* Li2CaSiO4 in I-42m, #121: PBEsol ΔSCF, scaled to measurement estimated energy of Ce³⁺'s lowest 4f-5d absorption 3.41 eV
* orthorhombic CsPbBr3: r2SCAN+rVV10 density 4.92 g/cm³, energy above competing phases 14 meV/atom, cohesive energy 3.14 eV/atom [measured: density = 4.87 g/cm³ (orthorhombic, 300 K)]